- MgHN (space group No. 40), (110) surface, slab thickness = 7.0 Å: DFT (r2SCAN) electron affinity (EA) 2.22 eV
- Ga2SeTe2 (space group No. 8), bismuth on the tellurium site, 1/14 substitution: hybrid DFT (HSE06) theoretical largest Eg near the Fermi energy 1.510 eV, theoretical HOMO-LUMO energy gap ΔEHL 0.000 eV; vs observed: undoped Ga2SeTe2 (defect zincblende, vacancies without long-range order, F-43m): band gap = 1.27 eV (optical transmission and reflectance)